Calculated properties

compound & symmetry & case & method & volume [Å3/atom] & expt. \\
\hline
delafossite CuAlO2 & R-3m & -2% uniaxial strain along [0001] & r2SCAN & 9.8 & unstrained CuAlO2 (R-3m): volume = 10.04 Å³/atom (diffraction) \\